RbTcF8 (I4mm) was studied in r2SCAN meta-GGA, where its formation energy equals -2.21 eV per atom.
Within r2SCAN meta-GGA, tetragonal CHf2N (P4/mmm) is found to have a formation energy of -1.56 eV per atom.
Within r2SCAN meta-GGA, cubic Li3NbSe4 (P-43m) is found to have a formation energy of -1.17 eV per atom.
Measurements on CdS (F-43m) find a formation enthalpy of -147.6 kJ/mol (powder, 298 K, oxide melt drop solution calorimetry). hawleyite (cadmium sulfide) was studied in HSEsol, where its formation energy equals -0.76 eV per atom.
rhombohedral Cu7O8 (R-3m) was studied in r2SCAN meta-GGA, where its formation energy equals -0.66 eV per atom.
cubic Co3NRh (Pm-3m) was studied in DFT (PBE), where its formation energy equals 0.09 eV per atom.
cubic GeMnNi6 (Fm-3m) was studied in r2SCAN meta-GGA, where its formation energy equals -0.20 eV per atom.
tetragonal Al2Se4Te (I4/m) was studied in r2SCAN+rVV10, where its formation energy equals -0.72 eV per atom.
Within r2SCAN+rVV10, monoclinic Br3CrRb (C2/c) is found to have a formation energy of -1.42 eV per atom.
orthorhombic AuNa2Sb (Cmcm) was studied in r2SCAN meta-GGA, where its formation energy equals -0.55 eV per atom.
hexagonal Cl9Cs3Ru2 (P6_3/mmc) was studied in r2SCAN+rVV10, where its formation energy equals -1.57 eV per atom.
Within r2SCAN meta-GGA, CsRbF2 (R-3m) is found to have a formation energy of -2.86 eV per atom.
ScMgRuH6 (F-43m) was studied in r2SCAN meta-GGA, where its formation energy equals -0.43 eV per atom.
monoclinic Bi2Cs3Cu (C2/m) was studied in r2SCAN meta-GGA, where its formation energy equals -0.28 eV per atom.
cubic HgLi3 (Fm-3m) was studied in r2SCAN meta-GGA, where its formation energy equals -0.28 eV per atom.
LuNbPd2Sn2 (I-42d) was studied in r2SCAN meta-GGA, where its formation energy equals -0.67 eV per atom.
Within r2SCAN meta-GGA, monoclinic As4K3SnV (P2_1) is found to have a formation energy of -0.47 eV per atom.
In experiments on TlAgTe (Pnma), the formation enthalpy is -64 kJ/mol (at 298 K, by electromotive force measurements). Within r2SCAN+rVV10, TlAgTe (P213) is found to have a formation energy of -0.18 eV per atom.
In the lab, HgI2 (P42/nmc) shows a formation enthalpy of -0.3641 eV/atom (α (red, tetragonal), 298.15 K). Within r2SCAN+rVV10, alpha-mercuric iodide (P4_2/nmc) is found to have a formation energy of -0.33 eV per atom.
orthorhombic B3Co2Mn (Cmcm) was studied in r2SCAN meta-GGA, where its formation energy equals -0.29 eV per atom.
tetragonal As2Cu2Sr (I4/mmm) was studied in r2SCAN meta-GGA, where its formation energy equals -0.60 eV per atom.
Within r2SCAN meta-GGA, hexagonal Ge2LaRh3 (P6/mmm) (treated as non-magnetic) is found to have a formation energy of -0.89 eV per atom.
Within r2SCAN+U, orthorhombic manganese(III) chloride (MnCl3) (Fddd) is found to have a formation energy of -1.25 eV per atom.
monoclinic bismuth vanadate (BiVO4) (C2) was studied in DFT (PBE), where its formation energy equals -1.83 eV per atom.